Simulation summary

We ran PBE+D3(BJ) on orthorhombic ordered BiSeI₀.₅Cl₀.₅ (Pmn2₁) and found that its calculated smallest direct gap is 1.605 eV.

We ran PBEsol on orthorhombic VTa₂NbO₈ (Cmm2) (+2% (001) biaxial strain, out-of-plane dimension fixed) and found that its net moment is 0.3 μB per atom.

In the lab, AgBr (Fm-3m) shows a longitudinal speed of sound of 3.06 km/s (low temperature, LA phonon velocity near zone centre) and a Debye temperature of 145 K (single crystal). When B1 AgBr (NaCl-type starting structure) is calculated with r2SCAN, the longitudinal speed of sound in a polycrystal is 3.024 km/s, the transverse speed of sound in a polycrystal is 1.253 km/s and the elastic Debye temperature is 145.9 K.

When tetragonal Fe₂PCl (P4mm) is calculated with LDA, the density of states within about 0.2 eV of the Fermi level is 0.732 states/eV per atom, the mean Fermi velocity is 2.324 10⁵ m/s, the spin polarisation near the Fermi level is -27.49 % and the largest spin moment on one atom is 2.009 μB.

When Sr2AlBiO6 (Fm-3m) is calculated with HSE06, the calculated smallest direct gap is 1.336 eV.

We ran SCAN on Na2BiSbO6 (R3) (+0.5% biaxial strain in the (0001) plane) (remark: doubtful: the cell isn't fully relaxed) and found that its volume is 14 Å³ per atom.

When pyrite FeS2 (Pa-3) is calculated with HSE06, the calculated band gap is 1.9 eV.

We ran PBEsol on monoclinic ZrNb₃O₈ (P2/m) and found that its density is 5.755 g/cm³, its mean distance to the nearest neighbour is 2.023 Å, its lattice constant a is 4.873 Å, its lattice constant b is 3.022 Å, its lattice constant c is 9.756 Å and its β of the conventional cell is 90.52 °.

We ran PET-OMAD-S (machine-learned potential) on monoclinic YScIn₂N₄ (Pm) and found that its energy of formation is -0.9 eV per atom.

When monoclinic ordered In₀.₂₅Ga₀.₂₅Al₀.₅N (Pm) (+1.2% isotropic strain within the (010) plane) is calculated with HSE06@PBE, the calculated smallest direct gap is 2.669 eV.

When monoclinic Tl₂ZnTiS₄ (C2/m) is calculated with PBE, the volume is 22 Å³ per atom.

We ran HSE06 on orthorhombic LiMnO₂ (Pmmn) and found that its net moment is 0.0 μB per atom.

When trigonal SiBiI (P3m1) is calculated with rev-vdW-DF2, the density of states within about 0.2 eV of the Fermi level is 0.582 states/eV per atom and the mean Fermi velocity is 5.468 10⁵ m/s.

When Ge (Ia-3) (-1.5% biaxial strain in the (110) plane) is calculated with GFN1-xTB (tight binding), the density of states within about 0.2 eV of the Fermi level is 0.185 states/eV per atom, the energy relative to the unstrained cell is 3.748 meV/atom and the mean in-plane stress, positive in tension is -1.762 GPa.

We ran WC on rhombohedral Hf₃CN (R3̄) (remark: doubtful: it includes the strain energy of another functional's geometry) and found that its energy of formation is -1.1 eV per atom.

We ran PET-OMat-S (machine-learned potential) on L12 Ni₃Pt and found that its bulk modulus is 207 GPa.

When rhombohedral ordered PbHf₀.₅Ti₀.₅O₃ (R3m) is calculated with PBE, the energy of formation is -2.4 eV per atom.

We ran SCAN on rhombohedral Hf₂Mo₂CN₃ (R3̄m) and found that its density of states within about 0.2 eV of the Fermi level is 0.435 states/eV per atom.

We ran r²SCAN+rVV10 on orthorhombic ordered Sn₀.₅Ge₀.₅O₂ (Cmmm) and found that its lowest optical phonon at the zone centre (negative if imaginary) is 125.0 cm⁻¹.

We ran PBEsol on a 2D sheet of NbSSe (biaxially strained in plane by -3%) and found that its mean distance to the nearest neighbour is 2.478 Å, its height between the outermost atoms is 3.294 Å, its shortest distance from S to its first shell of neighbours is 2.430 Å and its longest distance from S to its first shell of neighbours is 2.430 Å.

In the lab, KBiS2 (R-3m) shows a = 4.13, c = 22.095 Å (293 K, synchrotron powder diffraction). We ran PBE on KBiS2 (R-3m) and found that its density is 4.650 g/cm³, its mean distance to the nearest neighbour is 2.959 Å, its lattice constant a is 4.157 Å, its lattice constant c is 22.35 Å and its mean distance from the Bi site to its 6 nearest neighbours is 2.871 Å.

When rhombohedral Al₂NP (R3m) (under uniaxial strain of -3% in the [11̄00] direction) is calculated with PBEsol, the volume is 15 Å³ per atom.

We ran PBEsol on rhombohedral GeSe (R3m) and found that its shear modulus (Hill average) is 35.97 GPa, its Young's modulus (Hill average) is 87.34 GPa, its elastic constant C11 is 121.4 GPa, its elastic constant C12 is 25.11 GPa, its elastic constant C13 is 31.57 GPa and its elastic constant C33 is 60.11 GPa.

We ran PBEsol on RbCuMnS2 (I-4m2) (+0.5% biaxial strain in the (100) plane) and found that its mean electron mass is 0.86 electron masses.

When Cs3BiSbI9 (P3m1) is calculated with HSE06@PBE, the calculated band gap is 2.3 eV.

We ran PBE on hexagonal ordered Ta₀.₂₅Nb₀.₇₅N (P6̄m2) (+0.75% isotropic strain within the (0001) plane) and found that its lattice constant a is 2.980 Å, its lattice constant c is 11.52 Å, its density is 9.670 g/cm³, its mean distance to the nearest neighbour is 2.241 Å, its shortest distance from Ta to its first shell of neighbours is 2.239 Å and its longest distance from Ta to its first shell of neighbours is 2.239 Å.

We ran AM05 on LiGaGe (P63mc) (-1% biaxial strain in the (0001) plane) (remark: doubtful) and found that its density of states within about 0.2 eV of the Fermi level is 0.061 states/eV per atom.

When cubic RbSrLaMoO₆ (F4̄3m) is calculated with LDA, the energy of formation is -2.8 eV per atom.

When TlInH2O2 (Amm2) is calculated with rev-vdW-DF2, the energy of formation is -0.8 eV per atom.

When WHfSe2Te2 (P-6m2) is calculated with PBE+D3(BJ) (remark: without LO-TO splitting), the top optical phonon is 295 cm⁻¹.

When tetragonal PtPdSi (P4₂/mmc) is calculated with PET-OMat-S (machine-learned potential), the energy relative to the F-43m order is 5.416 meV/atom.

When ScCu2InS4 (I-4) (+0.75% biaxial strain in the (100) plane) is calculated with PBEsol, the volume is 21 Å³ per atom.